According to PBE, ZnMgSe₂ [P4̄m2] (-0.5% biaxial strain in the (100) plane) has a lowest ω_opt(Γ) (< 0 if imaginary) of 70.10 cm-1. According to PBEsol, Co₂Ru [P3̄m1] (on the lattice of FeCo2) has a c-axis unscreened plasma energy of 7.047 eV, a ρ × λ (directional average) of 4.022 10⁻¹⁶ Ω m², a ρλ perpendicular to the c-axis of 3.775 10⁻¹⁶ Ω m² and a c-axis resistivity–mean free path product of 4.629 10⁻¹⁶ Ω m². According to PBE, Co4HfZrSi4 [Cmmm] (at 2.5 GPa) has a N(E) within ~0.2 eV of E_F of 0.522 states/eV per atom. At the MACE-MPA-0 (machine-learned potential) level, D022 VNi3 [I4/mmm] (at 8 GPa) shows an atomic volume of 11 Å³ per atom. In the lab, VNi3 (I4/mmm) at ambient pressure shows a volume of 11.31 Å³/atom (diffraction). At the r2SCAN level, Sn2Si3 [Cm] (+2% biaxial strain in the (001) plane, other dimensions held) shows a calculated E_g^dir of 0.500 eV. At the PBE level, rock salt scandium arsenide [Fm3̄m] shows a density of 4.833 g/cm3, an average nearest-neighbor distance of 2.741 Å, an a of 5.482 Å and a mean distance d_avg of the 6 nearest atoms from the As site of 2.741 Å. Experimentally, ScAs (Fm-3m) has a = 5.49 Å (rock-salt). At the PBEsol level, AlGa₂In₃Sb₆ [P3m1] (P3m1 order with 25% unlike pairs) shows an energy relative to the P3m1 ordering with 0% unlike pairs of 1.139 meV atom⁻¹. According to LDA, α-MnTe [P63/mmc] (+2.4% biaxial strain in the (0001) plane) has an atomic volume of 19 Å³ per atom. Experiment gives unstrained MnTe (P63/mmc) a volume of 25.08 Å³/atom (diffraction). According to rSCAN, Ba2N [R-3m] has a calculated E_gap of 0.0 eV. Experiment gives it a band gap of 0 eV (metallic, no gap). At the PBEsol level, a sheet of WSeTe (-1.2% biaxial strain in its plane) shows a strain energy of 4.023 meV atom⁻¹ and a mean normal membrane stress (tension positive) of -1.662 N/m. According to r2SCAN, Ca₂H₃NO₆ [P6̄2m] has an atomic volume of 10 Å³ per atom. According to PBE, TiZrSr₂O₆ [P4/mmm] has a calculated E_gap of 1.8 eV.